DFT results

When 2H-SiC (P6_3mc) is calculated with LDA, the calculated minimum direct energy gap is 3.899 eV. Experiment gives SiC (cubic, F-43m) a smallest direct gap of 6.0 eV (300 K).
We ran HSE06@PBE on Sr3HfSn2O9 (P4/mmm) and found that its calculated minimum direct energy gap is 4.067 eV.
When Pb5ZnS4Se2 (C2/m) is calculated with rSCAN, the calculated minimum direct energy gap is 1.416 eV.
When NaScO2 (I41/amd) (at 6 GPa) is calculated with HSE06, the calculated minimum direct energy gap is 5.330 eV.
We ran PBEsol on ordered Al0.2Sc0.8N (I4/m) (ε_[001] = +1.5%, uniaxial) and found that its calculated minimum direct energy gap is 1.109 eV.
We ran PBE0@PBE on a two-dimensional crystal of SnSe2 (in the unit cell of SnS2) and found that its calculated minimum direct energy gap is 2.457 eV.
When zinc-blende GaP (F-43m) (-2% biaxial strain in the (110) plane) is calculated with PBEsol0, the calculated minimum direct energy gap is 3.448 eV. Experimentally, unstrained GaP (F-43m) has a smallest direct gap of 2.89 eV.
When ordered Sc0.5Al0.5BN2 (Pm) (-3% axial strain along [001] at fixed cross-section) is calculated with r²SCAN0, the calculated minimum direct energy gap is 4.519 eV.
When PbCdS2 (Cm) (ε_[001] = -2.25%, uniaxial) is calculated with HSE06@PBE, the calculated minimum direct energy gap is 1.950 eV.
We ran WC on HfSnO4 (P4/mmm) and found that its calculated minimum direct energy gap is 0.858 eV.
We ran HSE06@PBE on ordered In0.5Al0.5Sb (P3m1) (+1.5% axial strain along [11-20] at fixed cross-section) and found that its calculated minimum direct energy gap is 0.869 eV.
When ordered Ge0.5Si0.5O2 (Cmmm) (+1.5% axial strain along [100] at fixed cross-section) is calculated with HSE06, the calculated minimum direct energy gap is 4.217 eV.
When FeGa3 (P4_2/mnm) (under biaxial strain of +2.4% in the (001) plane, other dimensions fixed) is calculated with PBE0, the calculated minimum direct energy gap is 1.994 eV.
When GeSi2N4 (P21/m) (+0.8% uniaxial strain along [001]) is calculated with PBE0@PBE, the calculated minimum direct energy gap is 5.815 eV.
We ran revPBE on laurite (RuS2) and found that its calculated minimum direct energy gap is 0.830 eV. As measured, it has a smallest direct gap of 1.85 eV.
We ran GW (G0W0@PBE) on Ag3Cl2Br (P-6m2) and found that its calculated minimum direct energy gap is 1.910 eV.
We ran GW (G0W0@PBE) on MoSeTe (P-6m2) and found that its calculated minimum direct energy gap is 1.018 eV.
We ran HSE06@PBE on ZrOS (P213) (+2.25% biaxial strain in the (001) plane) and found that its calculated minimum direct energy gap is 4.334 eV.
When ordered W0.5Mo0.5Se2 (P-6m2) (under biaxial strain of +1.5% in the (0001) plane, other dimensions fixed) is calculated with GFN1-xTB (tight binding), the calculated minimum direct energy gap is 1.140 eV. Measurements on unstrained W0.5Mo0.5Se2 (alloy, P63/mmc) find a smallest direct gap of 1.56 eV (optical absorption at room temperature).
We ran PBE0@PBE on ordered ZnGa1.5Al0.5O4 (R-3m) and found that its calculated minimum direct energy gap is 5.510 eV.
We ran GW (G0W0@PBE) on ordered In0.5Sc0.5N (P-4m2) and found that its calculated minimum direct energy gap is 2.558 eV.
We ran PBE on rutile GeO2 (P42/mnm) (remark: doubtful) and found that its calculated minimum direct energy gap is 1.360 eV. When GeO2 (P42/mnm) is measured, the band gap is 4.68 eV (rutile, 10 K, optical absorption).
When SrPbSn2O6 (Amm2) is calculated with LAK, the calculated minimum direct energy gap is 3.060 eV.
We ran r2SCAN on Cs2BiAsO4 (C2) (in the unit cell of Cs2BiSbO4) and found that its calculated minimum direct energy gap is 2.636 eV.